Benchmark for TiPtAl (P63/mmc)

Lattice constant c: calculated: r²SCAN 5.44 Å | lab: 5.484 Å (single crystal, single-crystal X-ray diffraction)
Lattice constant a: calculated: r²SCAN 4.407 Å | lab: 4.393 Å (single crystal, single-crystal X-ray diffraction)